Calculated properties

When FeSi in P63/mmc (started as NiAs type) is calculated with PBEsol, the computed band gap is 0.00 eV. In the lab, FeSi (cubic) shows a band gap of 0.06 eV (approximate, at or below 100 K; gap disappears on warming).
We ran PBEsol on Al₄P₃As in R3m (+4.5% shear strain between [0001] and [11-20]) and found that its computed band gap is 1.07 eV.
We ran r2SCAN on 3C-SiC in F-43m (+3% biaxial strain in the (110) plane) and found that its computed band gap is 1.47 eV. As measured, unstrained SiC (3C, F-43m) has a band gap of 2.36 eV (300 K).
When WNbS₂Se₂ in P3m1 (-2.4% biaxial strain in the (0001) plane, other dimensions held) is calculated with PBE+D3(BJ), the computed band gap is 0.00 eV.
When NaHZnP₂O₇ in P1̄ (-3% uniaxial strain along [100]) is calculated with PBE, the computed band gap is 4.46 eV.
We ran PBEsol on matlockite-type BaFI in P4/nmm (-0.75% uniaxial strain along [110]) and found that its computed band gap is 3.72 eV.
When Nb₂LiNaO₆ in R3 (+3.6% biaxial strain in the (0001) plane) is calculated with GW (G0W0@PBE), the computed band gap is 4.45 eV.
We ran LDA on Bi2SbSe3 in P3m1 (+2% biaxial strain in the (0001) plane) and found that its computed band gap is 0.00 eV.
When WMoNa₄O₈ in F4̄3m is calculated with HSE06@PBE, the computed band gap is 6.38 eV.
We ran GW (G0W0@PBE) on InAl2N3 in P-3m1 and found that its computed band gap is 2.60 eV.
We ran LDA on Al₃Ga₃As₂PSb₃ in P31m (P31m order with 33% unlike pairs) (remark: doubtful: the gap is so narrow that the bands may be crossed or inverted) and found that its computed band gap is 0.06 eV.
When orthorhombic lead fluoride is calculated with HSE06, the computed band gap is 5.60 eV. In the lab, PbF2 (CaF2 type, Fm-3m) shows a band gap of 5.0 eV (approximate).
When VTi₃O₈ in Cmmm (+2.4% biaxial strain in the (001) plane) is calculated with PBEsol, the computed band gap is 0.00 eV.
When orthorhombic perovskite barium metaplumbate (-0.5% uniaxial strain along [100]) is calculated with GLLB-SC, the computed band gap is 0.44 eV.
We ran r2SCAN on AuAg9In2 in Cmmm (-0.8% uniaxial strain along [100]) and found that its computed band gap is 0.00 eV.
When TaVNbCN2 in Amm2 is calculated with SCAN, the computed band gap is 0.00 eV.
We ran PBE on GaAl6Sb7 in I-4m2 (-0.5% biaxial strain in the (001) plane) and found that its computed band gap is 1.02 eV.
When BiScO₃ in R32 is calculated with HSE06, the computed band gap is 3.07 eV.
We ran r2SCAN on MgAl2S4 in Pnma and found that its computed band gap is 3.52 eV. Experimentally, it has a band gap of 4.33 eV (single crystal, 13 K, optical absorption).
We ran LDA (VWN) on Nb₃WS₈ in P6̄m2 (+2% biaxial strain in the (0001) plane, other dimensions held) and found that its computed band gap is 0.00 eV.
When Hg₂Cd₄STe₅ in P3m1 (-1% uniaxial strain along [0001]) is calculated with LDA, the computed band gap is 0.00 eV.
When AlBiSc₂O₆ in R3 (+6.75% shear strain between [11-20] and [0001]) is calculated with r2SCANh, the computed band gap is 3.56 eV.
We ran HSE06 on ReW₃Se₈ in P6̄m2 and found that its computed band gap is 0.00 eV.
When Hg₄Pb₂S₃Te₃ in P3m1 is calculated with PBE, the computed band gap is 0.00 eV.